Calculated properties

RhIr2Te6 (rhodium iridium telluride) (space group C2/m) by PET-OMat-S (machine-learned potential) => volume 24.7 Å³ per atom
In2Al2BAs5 (space group R3m) by r2SCAN => volume 23.3 Å³ per atom
Cu4Hg2Si2Te5S3 (space group P1) by PET-MAD-S 1.6+D3(BJ) (machine-learned potential) => volume 24.3 Å³ per atom
W2Pd (space group P4/nmm) by GAM => volume 15.7 Å³ per atom
Zr-In compound Zr3In (space group P63/mmc) by MACE-MPA-0 (machine-learned potential) => volume 22.5 Å³ per atom [experiment: Zr3In (Pm-3m): volume 22.18 Å³/atom (diffraction)]
Ti3Ir2NiIn2Al (space group Amm2) by PET-OMat-S (machine-learned potential) => volume 16.3 Å³ per atom
orthorhombic PbCl2 by PET-MAD-S 1.6 (machine-learned potential) => volume 27.4 Å³ per atom [experiment: volume 25.91 Å³/atom (diffraction)]
ZrPd8 (space group Immm) by SOGGA => volume 14.9 Å³ per atom
CaMg4Pd2 (space group P42/mnm) by PBEsol => volume 20.7 Å³ per atom
Ca4SnP (calcium tin phosphide) (space group P4/mmm) by r2SCAN => volume 30.9 Å³ per atom
Mn-Au-Ni compound MnAu5Ni6 (space group Pmm2) by MACE-MPA-0 (machine-learned potential) => volume 14.3 Å³ per atom
Ti-Pt compound Ti2Pt (space group I4/mmm) by r2SCAN => volume 15.9 Å³ per atom
Zr2MoRh (space group Fm-3m) by PBEsol => volume 17.4 Å³ per atom
Ta-Ti-W-Mo compound Ta4TiWMo10 (space group Cmmm) by PET-OMat-S (machine-learned potential) => volume 16.3 Å³ per atom
Zr-Ga-Co compound Zr8Ga3Co (space group P422) by TM => volume 19.6 Å³ per atom
Ga2AsSb (space group C2/m) by r2SCAN => volume 21.2 Å³ per atom